DFT results

DFT (r2SCAN) run on orthorhombic VCoNi2Si5 (Imm2, orthorhombic), (010) face, 5.7 Å film finished: ⟨dNN⟩ = 2.292 Å, film thickness (nucleus to nucleus) = 3.950 Å, shortest interatomic contact = 2.217 Å
DFT (PBEsol) run on tetragonal Au7CuAl2 (I4/mmm, tetragonal) finished: electronic DOS in a window of about ±0.4 eV centered on the Fermi energy = 0.316 states/eV per atom
DFT (r2SCAN) run on monoclinic SrPO3F (strontium monofluorophosphate) (P2_1/c, monoclinic) finished: length of lattice vector a = 6.707 Å, b-axis lattice constant = 7.117 Å, c-axis lattice parameter = 8.724 Å, β (conventional cell) = 128.3 °; vs expt.: a = 6.717, b = 7.118, c = 8.67 Å (293 K, powder X-ray diffraction, on the paper's own axes)
DFT (PBEsol) run on monoclinic Cu2SiSe3 (Cc, monoclinic), (010) face, 5.8 Å film finished: surface energy per unit area = 0.31 J/m^2